DFT results

BeHg4Se5 in I-4, +1.6% biaxial strain parallel to (100), zero out-of-plane strain / DFT (r2SCAN) (remark: doubtful: the gap is so narrow that the bands may be crossed or inverted) / theoretical lowest direct bandgap 0.086 eV
Hf3Fe in P4/mmm / DFT (PBEsol) / net magnetic moment μ 0.05 μB/atom
K2MgZrSe3S in C2/m, ordered, space group C2/m, 50% unlike pairs / DFT (r2SCAN) / ΔEf -1.59 eV atom⁻¹
Ca3PBrCl2 in P4/mmm / r2SCANh / mean atomic volume 27.2 A^3/atom
Zn3Pt2Ga4 in C2/m / OFR2 (remark: doubtful: it includes the strain energy of another functional's geometry) / ΔEf -0.29 eV atom⁻¹
AgAlGeS4 in I-4, +2% uniaxial strain along [001] / DFT (PBEsol) / hole effective mass (harmonic mean over directions) 1.316 m_0 / median photon energy of the optical transitions 5.460 eV / strain energy Es 0.693 meV per atom / longitudinal stress in uniaxial tension (+) or compression (−) 0.533 GPa
MnRh in Pm-3m, parallel spin alignment / DFT (PBEsol) / mean atomic volume 13.3 A^3/atom [experiment: MnRh (Pm-3m): volume = 14.10 Å³/atom (diffraction)]
CuInSnSe4 in Imma / DFT (PBEsol) / ΔEf -0.37 eV atom⁻¹
RbMg4Sb3 in P4/mmm / r2SCAN+D4 / softest optical mode frequency at q = 0 (negative if unstable) 43.42 cm^-1 / average electronic part of the relative permittivity 7.576 / n∞ (orientational average) 2.752
Ti3NbFe in C2/m, at 8 GPa / DFT (PBEsol) / density of states within about 0.2 eV of the Fermi energy 0.974 states/eV per atom
RbTaBr6 in R-3m, keeping the RbTaCl6 lattice / DFT (r2SCAN) / hole effective mass (harmonic mean over directions) 0.999 m_0
ZrTaGa4 in P6/mmm / DFT (PBEsol) (remark: without LO-TO splitting) / highest Γ-point phonon frequency 219 cm^-1
AgCu2Sn4 in R-3m / hybrid DFT (HSE06) / density of states within about 0.2 eV of the Fermi energy 0.358 states/eV per atom
Co2Pt2Ni3 in Cmmm / DFT (r2SCAN) / lattice parameter a 3.849 angstrom / unit-cell parameter b 17.21 angstrom / lattice constant c 2.609 angstrom / density ρ 13.14 g/cm^3 / average nearest-neighbor distance 2.418 angstrom
wurtzite-kesterite Ag2ZnSiS4 / DFT (PBEsol) / conduction-band effective mass 0.19 m_0
SnSi7C2 in Imm2 / PET-OMat-S (machine-learned potential) / K0 96 GPa
Ge2H4O2SSe in Pc, under 3 GPa / GAM / theoretical E_gap 2.42 eV
CCl3F3Si in C2/m / HSE06+D3(BJ) (remark: doubtful: it includes the strain energy of another functional's geometry) / ΔEf -1.54 eV atom⁻¹
Hf3Ge2 in P4/mbm, strained +2.25% in shear between [001] and [110] / PET-OMAD-S (machine-learned potential) / strain energy Es 2.634 meV per atom / τ_shear 2.053 GPa
La2Ni3 in P-3m1 / DFT (PBEsol) / mean atomic volume 21.8 A^3/atom [experiment: La2Ni3 (Cmce): volume = 19.68 Å³/atom (diffraction)]
SrHOI in C2/m / DFT (r2SCAN) / ΔEf -2.11 eV atom⁻¹
C18H14O2Se2 in P-1, biaxially strained by +3% in the (001) plane / HSE06+D3 / mean atomic volume 11.3 A^3/atom
HfMn2As2 in I4/mmm, biaxially strained by -1% in the (110) plane / DFT (r2SCAN) / lattice parameter a 3.997 angstrom / lattice constant c 9.161 angstrom / density ρ 9.947 g/cm^3 / average nearest-neighbor distance 2.423 angstrom / minimum first-shell distance around Hf 3.040 angstrom / maximum first-shell bond length around hafnium 3.365 angstrom
Ba3HfTi2O9 in Amm2, -2.25% biaxial strain in the (010) plane, other dimensions held / DFT (r2SCAN) / conduction-band effective mass 1.51 m_0
Nb3Os in P4/mmm / MACE-MPA-0 (machine-learned potential) / mean atomic volume 16.9 A^3/atom [experiment: Nb3Os (Pm-3n): volume = 16.93 Å³/atom (diffraction)]
Gd2Fe2O3Se2 in I4/mmm / hybrid DFT (HSE06) (remark: doubtful: it includes the strain energy of another functional's geometry) / ΔEf -2.22 eV atom⁻¹
MoTlOF2 in Imma, Imma order / DFT (r2SCAN) / density of states within about 0.4 eV of the Fermi energy 0.482 states/eV per atom
lanthanum tantalate in I41/a, under 20 GPa / DFT (r2SCAN) / lattice parameter a 5.236 angstrom / lattice constant c 10.79 angstrom / density ρ 8.616 g/cm^3 / average nearest-neighbor distance 1.955 angstrom / minimum first-shell distance around La 2.389 angstrom / maximum first-shell bond length around lanthanum 2.396 angstrom
MnAl6Ge2 in P-62m / WC / mean atomic volume 15.9 A^3/atom
Mn4Si7 in P-4c2, -1.6% uniaxial strain along [001] / hybrid DFT (HSE06) / conduction-band effective mass 1.55 m_0
Ba2LiO2F in R-3m / hybrid DFT (HSE06) / theoretical E_gap 4.16 eV
Sn5CdSe6 in C2/m / DFT (r2SCAN) (remark: doubtful: the gap is so narrow that the bands may be inverted) / hole effective mass (harmonic mean over directions) 0.154 m_0